Computed values

Q: What does HISS give for InGa5BAs7 in R3m (+3% uniaxial strain along [0001])?
A: The computed band gap is 0.38 eV.

Task: estimate the DFT (r2SCAN) result for Sr2ScRuO6 in Fm-3m (remark: not the ground state).
Answer: computed band gap 0.60 eV

Q: What does hybrid DFT (HSE06) give for SbTeSe in C2/m?
A: The computed band gap is 0.52 eV.

Task: estimate the DFT (r2SCAN) result for Cu2ZrTe3 in C2/m (at a pressure of 8 GPa).
Answer: computed band gap 0.00 eV

When Cu3N (Pm-3m) is measured, the optical gap is 1.92 eV (anti-ReO3, UV-vis absorption).
Q: What does CAM-B3LYP give for cubic Cu3N?
A: The computed band gap is 3.69 eV.

Task: estimate the DFT (LDA) result for Nb2TaMo in Pmmm (using the Nb2WMo cell parameters).
Answer: computed band gap 0.00 eV

Task: estimate the hybrid DFT (HSE06) result for RbZnAs in P4/nmm.
Answer: computed band gap 0.63 eV

Q: What does hybrid DFT (HSE06) give for K3MoO3F3 in R3?
A: The computed band gap is 5.60 eV.

Task: estimate the DFT (LDA) result for MgRuPdIn in F-43m (-2.4% biaxial strain parallel to (111)).
Answer: computed band gap 0.00 eV

Q: What does hybrid DFT (HSE06) give for In4BAs5 in Imm2?
A: The computed band gap is 0.36 eV.

Q: What does r2SCAN+rVV10+SOC give for Ga3AlN2P2 in Amm2?
A: The computed band gap is 0.00 eV.

Task: estimate the HSE06+D3(BJ) result for TaNbO2Br4I2 in Cm (uniaxial ε_[001] = +1.6%, ε⊥ = 0).
Answer: computed band gap 1.74 eV

Task: estimate the PBEsol+DMFT result for Cs2MoOBr5 in I4mm.
Answer: computed band gap 0.77 eV

Q: What does PBE0 give for HfRuAl2 in I-4m2 (remark: doubtful)?
A: The computed band gap is 1.14 eV.

Q: What does rVV10 give for NaGaTe2 in I4/mcm?
A: The computed band gap is 0.00 eV.

Q: What does hybrid DFT (HSE06) give for Hg7S2Te5 in R3m?
A: The computed band gap is 0.00 eV.

Task: estimate the TASK result for K2H6PbO6 in R-3.
Answer: computed band gap 3.43 eV

When Ba2In2O5 (Ima2) is measured, the optical gap is 2.94 eV (at an unstated temperature, by diffuse reflectance spectroscopy, on a polycrystal).
Q: What does DFT (LDA) give for Ba2In2O5 in P21/c (using the Ba2Bi2O5 cell parameters)?
A: The computed band gap is 1.02 eV.

Q: What does hybrid DFT (HSE06) give for Zn2Cd3SeS4 in Cm?
A: The computed band gap is 2.26 eV.

Experiment gives SnO2 (P42/mnm) a band gap of 3.5 eV (n-type electrode).
Q: What does LAK give for rutile SnO2?
A: The computed band gap is 1.93 eV.

Q: What does hybrid DFT (HSE06) give for L12 TaRh3 (uniaxial strain ∥ [110]: -2.4%)?
A: The computed band gap is 0.00 eV.

Task: estimate the DD-r2SCANH result for Rb2TlTaSe4 in I-42m.
Answer: computed band gap 3.77 eV

Task: estimate the r2SCAN+SOC result for TiVCSi in Pmm2.
Answer: computed band gap 0.00 eV

Task: estimate the M11-L result for Hf2CN4 in P-3m1.
Answer: computed band gap 2.76 eV

Measurements on MgGeP2 (sphalerite, F-43m) find a band gap of 2.0 eV.
Task: estimate the hybrid DFT (HSE06) result for chalcopyrite MgGeP2.
Answer: computed band gap 2.13 eV

Task: estimate the HSEsol result for TiAl2 in Cmcm (using the MoAl2 cell parameters).
Answer: computed band gap 0.00 eV

Q: What does hybrid DFT (HSE06) give for Zn3BiI3 in Pm?
A: The computed band gap is 0.99 eV.

Task: estimate the HISS result for La2AsTe in P4/mmm (on the lattice of La2AsSe).
Answer: computed band gap 0.00 eV

Task: estimate the HISS result for Nb2RuAg in P4/mmm (using the Nb2RuNi cell parameters).
Answer: computed band gap 0.00 eV

In experiments on unstrained ZnTiO3 (R-3), the band gap is 3.1 eV.
Task: estimate the hybrid DFT (HSE06) result for ZnTiO3 in Cmc21 (uniaxial strain ∥ [010]: +3%).
Answer: computed band gap 3.79 eV

Task: estimate the hybrid DFT (HSE06) result for Y3ZnAl3Si2 in P-62m.
Answer: computed band gap 0.00 eV

Task: estimate the hybrid DFT (HSE06) result for Cs2SiS3 in C2/m (-1.5% uniaxial strain along [010]).
Answer: computed band gap 4.03 eV